Computed values

1. monoclinic SnGe<sub>3</sub>Si<sub>2</sub>N<sub>8</sub> (Pm), (001) biaxial strain, ε = +0.5%: HSE06@PBE theoretical smallest direct gap 3.893 eV
2. orthorhombic Ba<sub>5</sub>MoCr<sub>4</sub>O<sub>15</sub> (Amm2): r²SCAN largest local spin magnetic moment μ<sub>spin</sub> 2.600 Bohr magnetons
3. Al2B4N3P3 (Amm2): PET-OMAD-S+D3(BJ) (machine-learned potential) E<sub>f</sub> -0.28 eV/atom
4. Ga2NP (P3m1), -1.5% biaxial strain in the (0001) plane: GGA-PBE energy relative to the unstrained structure 5.085 meV/atom, average in-plane stress (tensile positive) -3.368 GPa
5. R-niobia, (001) biaxial strain, ε = -1%: SevenNet-0 (machine-learned potential) volume per atom 14.5 A^3/atom [lab value: unstrained Nb2O5 (C2/m): volume 14.64 Å³/atom (diffraction)]
6. rhombohedral Li<sub>4</sub>In<sub>2</sub>GaSb (R-3m): WC mean density of states in a window of roughly ±0.2 eV centred on E<sub>F</sub> 0.313 states/eV per atom
7. trigonal Hg<sub>3</sub>Zn<sub>5</sub>S<sub>8</sub> (P3m1): Stillinger-Weber (force field) C<sub>44</sub> 22.39 GPa
8. Sn3CdZnSe5 (Cm): PET-MAD-S 1.6 (machine-learned potential) E<sub>f</sub> -0.48 eV/atom
9. cubic Cd<sub>3</sub>GaN (Pm-3m): PET-OMat-S (machine-learned potential) lowest zone-center optical phonon frequency (negative if imaginary) -27.03 cm^-1
10. rhombohedral KLiTa<sub>2</sub>O<sub>6</sub> (R32), under 3 GPa: GGA-PBEsol volume strain ε<sub>V</sub> -2.141 %
11. monoclinic Hf<sub>2</sub>ZrTiO<sub>8</sub> (P2): DFT-LDA conduction-band effective mass 0.89 m₀
12. Sn3Si5 (R3m): DFT-LDA lattice constant a 4.116 Å, cell length c 40.31 Å, mass density 4.182 g/cc, ⟨d<sub>NN</sub>⟩ 2.429 Å, shortest bond length from Si to its first coordination sphere 2.327 Å, largest Si–ligand distance in the first coordination shell 2.584 Å
13. wurtzite gallium(III) nitride (P6<sub>3</sub>mc), lattice parameters set to AlN values: B3LYP theoretical smallest direct gap 4.301 eV [lab value: unstrained GaN (wurtzite, P63mc): band gap 3.44 eV (300 K)]
14. tetragonal YSi<sub>2</sub>TaO<sub>8</sub> (I-4m2): GGA-PBEsol theoretical band-gap energy 3.48 eV
15. Li2MnO2F (Cc), +2% biaxial strain in the (001) plane: r²SCAN magnetization M 0.67 Bohr magnetons per atom
16. tetragonal Rb<sub>2</sub>CaH<sub>2</sub>Cl<sub>2</sub> (P4/mmm): PBE+D3(BJ) mass density 2.424 g/cc, ⟨d<sub>NN</sub>⟩ 2.677 Å, lattice constant a 4.557 Å, cell length c 9.365 Å, average of the 8 shortest interatomic distances from the Rb site 3.237 Å
17. trigonal Ag<sub>2</sub>Ga<sub>2</sub>Se<sub>3</sub>Te (P3m1): rev-vdW-DF2 E<sub>f</sub> -0.02 eV/atom
18. orthorhombic HfNb<sub>3</sub>Si<sub>8</sub> (C222): GGA-PBE E<sub>f</sub> -0.53 eV/atom
19. zinc-blende gallium(III) arsenide (F-43m), (001) biaxial strain, ε = +1.5%: GFN1-xTB (tight binding) energy relative to the unstrained structure 2.684 meV/atom, average in-plane stress (tensile positive) 1.168 GPa
20. tetragonal AlInN<sub>2</sub> (P4/mmm): GGA-PBEsol volume per atom 10.7 A^3/atom
21. InFeMo2O8 (P1): PBE+U volume per atom 12.0 A^3/atom
22. tetragonal Zr<sub>2</sub>N (P4<sub>2</sub>/mnm), under 4 GPa: LAK theoretical band-gap energy 0.00 eV
23. Ta<sub>4</sub>SeP, nanosheet: GGA-PBE mean density of states in a window of roughly ±0.2 eV centred on E<sub>F</sub> 0.395 states/eV per atom
24. ZrPCl (P3m1), +1.2% biaxial strain in the (0001) plane: PBE+D3(BJ) strain perpendicular to the (0001) plane -0.539 %